Simulation summary

When RbSc5Te4Se4 in Cm is calculated with PBEsol, the calculated lowest direct bandgap is 0.474 eV.
We ran PBEsol on TlInB2O6 in R-3 (biaxially strained by -1% in the (11-20) plane) and found that its calculated lowest direct bandgap is 2.358 eV.
We ran HSE06 on CdMg3Zn4Se8 in P3m1 and found that its calculated lowest direct bandgap is 2.206 eV.
We ran LDA on Cs2CdGeO4 in I-4 and found that its calculated lowest direct bandgap is 2.554 eV.
We ran HSE06 on YAgSSe in P2_1 and found that its calculated lowest direct bandgap is 1.965 eV.
When calcium hydride in Fm-3m (biaxially strained by +0.5% in the (001) plane) is calculated with HSE06, the calculated lowest direct bandgap is 4.176 eV, the total energy per atom referenced to zero strain is 0.268 meV/atom and the average of the two in-plane principal stresses (tension taken as positive) is 0.551 GPa.
We ran LC-ωPBE on CdBe2S3 in Cc and found that its calculated lowest direct bandgap is 8.972 eV and its median of the optical transition energies is 13.12 eV.
When MoW3S8 in Imm2 (-1% uniaxial strain along [100]) is calculated with GFN1-xTB (tight binding), the calculated lowest direct bandgap is 1.695 eV. Experiment gives Mo0.25W0.75S2 (alloy, P63/mmc) an optical gap of 1.9 eV (1 layer, reflectance contrast at room temperature).
When Mg2YSbO6 in R3 (+1.2% shear strain between [0001] and [1-100]) is calculated with PBEsol, the calculated lowest direct bandgap is 3.598 eV.
When LaZnGeI in R-3m (+3.6% biaxial strain parallel to (0001), zero out-of-plane strain) is calculated with HSE06+D3, the calculated lowest direct bandgap is 1.056 eV, the total energy per atom referenced to zero strain is 22.63 meV/atom and the average of the two in-plane principal stresses (tension taken as positive) is 3.225 GPa.
When C22H12N2O2S in P-1 (P = 0.5 GPa) is calculated with SCC-DFTB+LJ (tight binding), the calculated lowest direct bandgap is 1.568 eV.
When C2N4O4S3 in C2/c is calculated with HSE06+D3, the calculated lowest direct bandgap is 2.801 eV.
When Ba2NiPtO6 in P3m1 is calculated with DD-PBE0, the calculated lowest direct bandgap is 2.544 eV.
We ran HSE06 on BaSr4O5 in C2/m and found that its calculated lowest direct bandgap is 4.455 eV.
We ran HSE06 on RuAl2 in Fddd (under uniaxial strain of +3.6% in the [010] direction) and found that its calculated lowest direct bandgap is 1.707 eV, its total energy per atom referenced to zero strain is 15.90 meV/atom and its uniaxial tensile stress (negative in compression) is 9.947 GPa.
When SrSb4O6Br2 in I4/mmm (biaxially strained by -1.5% in the (001) plane) is calculated with HISS+SOC, the calculated lowest direct bandgap is 2.127 eV.
We ran GLLB-SC on Y6WO12 in R-3 (under uniaxial strain of -1% in the [0001] direction) and found that its calculated lowest direct bandgap is 5.208 eV.
We ran SCAN on YTaN2O in Fmmm (in the unit cell of LaTaN2O) and found that its calculated lowest direct bandgap is 1.459 eV. When unstrained YTaN2O (alloy, Pnma) is measured, the band gap is 2.1 eV (diffuse reflectance).
When Mg2HgZn2Te5 in I-4m2 is calculated with AM05, the calculated lowest direct bandgap is 1.043 eV.
We ran GW (G₀W₀@r2SCAN) on HgAlGaSe2Te2 in C2 and found that its calculated lowest direct bandgap is 2.077 eV.
We ran MS2 on SrPtP6 in C2/m and found that its calculated lowest direct bandgap is 0.984 eV.
We ran GLLB-SC on Li2BeSnSe4 in I-4 (at 1 GPa) and found that its calculated lowest direct bandgap is 3.363 eV.
When SnGeO3 in R-3 (under uniaxial strain of +2% in the [11-20] direction) is calculated with HSE06, the calculated lowest direct bandgap is 3.891 eV.
We ran r2SCAN on MgCu2SiS4 in Pmn2_1 (biaxially strained by +1.5% in the (100) plane) and found that its calculated lowest direct bandgap is 2.152 eV. In experiments on unstrained MgCu2SiS4 (orthorhombic, Pmn21), the band gap is 3.2 eV.